Compound, Space group, System, lab value, Functional, Remark, Result
CsLiCdS2, P3m1, -, -, r²SCAN, -, formation energy -1.2 eV atom⁻¹
NaRhS2, R-3m, -, -, r²SCAN, -, "min. optical phonon freq. at Γ (imag. as negative) 133.7 cm⁻¹; orientationally averaged electronic relative permittivity ε_r,∞ 9.603; static refractive index n(0) averaged over directions 3.099"
In3Ga2P4Sb, R3m, biaxially strained by +1.6% in the (0001) plane, -, N12, -, theoretical E_gap 0.0 eV
Fr3CsPt2H4, Amm2, "+3% (100) biaxial strain, out-of-plane dimension fixed", -, r²SCAN+SOC, -, E_strained − E_unstrained 5.022 meV/atom; mean in-plane stress (negative in compression) 0.883 GPa
Ga5AlN6, Cmmm, "+2% (001) biaxial strain, out-of-plane dimension fixed", -, r²SCAN, -, average distance from each atom to its closest neighbor 2.092 Å; shortest Al–neighbor distance in the first coordination shell 2.086 Å; longest Al–X distance (X = first-shell neighbor) 2.136 Å
LaNi2P2, I4/mmm, biaxially strained by +2% in the (001) plane, -, r²SCAN, -, "bulk resistivity × MFP, c direction 12.78 10⁻¹⁶ Ω m²; E_strained − E_unstrained 8.011 meV/atom; mean in-plane stress (negative in compression) 4.233 GPa"
Co5Ga, Cmmm, -, -, N12, -, net magnetization 1.1 Bohr magnetons per atom
CsCl-type TiRu, -, -, formation enthalpy = -154 kJ/mol (calorimetry), RPA@PBEsol, doubtful: it includes the strain energy of another functional's geometry, formation energy -0.8 eV atom⁻¹
Hf2GeS4Se2, Cm, -1% uniaxial strain along [010], -, HSE06+D3(BJ), without LO-TO splitting, maximum zone-center phonon frequency (no LO-TO splitting) 371 cm⁻¹
ZrScRu2Co4C2, I4/mmm, -, -, r²SCAN+rVV10, -, DOS near E_F (about ±0.4 eV) 0.470 states/eV per atom; spin polarization near E_F -8.31 %; maximum spin magnetic moment on a single atom 0.874 Bohr magnetons; ΔH_mix relative to ScRuCo2C (P4/mmm) and ZrRuCo2C (P4/mmm) -5.598 meV/atom
LaPt2Mg2, P4/mmm, -, -, r²SCAN, -, room-temperature resistivity 18 uOhm cm
Na2ScInI6, R3, -, -, WC, -, theoretical E_gap 1.7 eV